[r2SCAN+rVV10] Mn2(NH3)S2 [P21/m, monoclinic]: theoretical band gap = 1.83 eV
[hybrid DFT (HSE06)] magnesium nickel titanium oxide (Mg4Ni2TiO8) [I4/mmm, tetragonal]: theoretical band gap = 4.84 eV
[r2SCAN+rVV10] orthorhombic AgF2: theoretical band gap = 0.71 eV; vs measured: band gap 2.2 eV (alpha-AgF2, ceramic, spectroscopic ellipsometry)
[DFT (PBE)] IrPS [Pca21]: theoretical band gap = 1.63 eV
[an optimally tuned hybrid with spin-orbit coupling] strontium titanium oxide (Sr2Ti3O8) [C2/m, monoclinic]: theoretical band gap = 5.05 eV
[DFT (r2SCAN)] PaUIr2 intermetallic [F-43m, cubic]: theoretical band gap = 0.00 eV
[r2SCANh] CsAs3O4Cl2 [C2, monoclinic]: theoretical band gap = 4.49 eV
[r2SCAN+rVV10] barium lanthanum thorium selenide (BaLa2ThSe6) [Pmc21, orthorhombic]: theoretical band gap = 1.19 eV
[hybrid DFT (HSE06)] zirconium sulfide (ZrS2) [P42/nmc, tetragonal]: theoretical band gap = 2.52 eV; vs measured: ZrS2 (1T, P-3m1): band gap 1.7 eV
[hybrid DFT (HSE06)] rubidium cadmium hafnium fluoride (RbCdHfF7) [Cmcm, orthorhombic]: theoretical band gap = 7.44 eV
[r2SCAN+rVV10] GdSbO4 [I41/a, tetragonal]: theoretical band gap = 3.26 eV
[DFT (PBE)] EuIrGe [Pnma]: theoretical band gap = 0.00 eV
[DFT (r2SCAN)] lithium palladium oxide (Li2Pd2O5) [P21/m, monoclinic]: theoretical band gap = 1.26 eV
[hybrid DFT (HSE06)] LuOCl [P4/nmm, tetragonal]: theoretical band gap = 6.54 eV
[DFT (r2SCAN)] PbCd(SeO4)2 [P321, trigonal]: theoretical band gap = 3.96 eV
[hybrid DFT (HSE06)] SrAl2Sn2 [P-3m1]: theoretical band gap = 0.00 eV
[hybrid DFT (HSE06)] Bi2SeS2 [P3m1, trigonal]: theoretical band gap = 1.21 eV
[GW (G0W0@HSE06)] thallium tin sulfide (Tl2SnS3) [C2/m, monoclinic], start: HSE06: theoretical band gap = 2.16 eV; vs measured: band gap 1.44 eV (monoclinic)
[hybrid DFT (HSE06)] cesium copper sulfide (CsCu3S4) [P6/mmm, hexagonal]: theoretical band gap = 0.00 eV
[DFT (r2SCAN)] CsRbLuYO4 [Pmm2, orthorhombic]: theoretical band gap = 3.31 eV
[DFT (PBEsol)] Chevrel-phase BaMo6S8: theoretical band gap = 0.00 eV
[DFT (r2SCAN)] ZnPtF6 [R-3]: theoretical band gap = 2.71 eV
[r2SCAN+rVV10] strontium phosphide (SrP) [P-62m, hexagonal]: theoretical band gap = 0.73 eV
[DFT (r2SCAN)] SrPt3Zn2 intermetallic [P6/mmm, hexagonal]: theoretical band gap = 0.00 eV
[DD-r2SCANH] Na2Li5O2Cl3 [I4/mmm]: theoretical band gap = 7.60 eV
[hybrid DFT (HSE06)] Hf3ZrO8 [P1]: theoretical band gap = 5.81 eV
[r2SCAN+rVV10] niobium bromide (NbBr4) [I4122, tetragonal], nonmagnetic calculation: theoretical band gap = 0.73 eV
[hybrid DFT (HSE06)] strontium protactinium oxide (SrPa2O6) [P-3m1, trigonal]: theoretical band gap = 4.95 eV
[DFT (r2SCAN)] LiErO2 [I41/amd] (remark: 4f levels left out): theoretical band gap = 5.07 eV
[r2SCAN+rVV10] RbMn4AsSe3 [Cm, monoclinic]: theoretical band gap = 1.08 eV
[hybrid DFT (HSE06)] Sr3Mn2Sb2Te2 [R-3m]: theoretical band gap = 1.13 eV
[hybrid DFT (HSE06)] Ca3NF3 [Pm-3m, cubic]: theoretical band gap = 3.40 eV